Benchmark for LiReO4 (P-1)

Volume. Calculations give 14.38 Å³/atom with DFT-r2SCAN. In the lab it is 14.47 Å³/atom (diffraction).

Density. Calculations give 4.95 g/cm³ with DFT-r2SCAN. Experiment gives 4.81 g/cm³.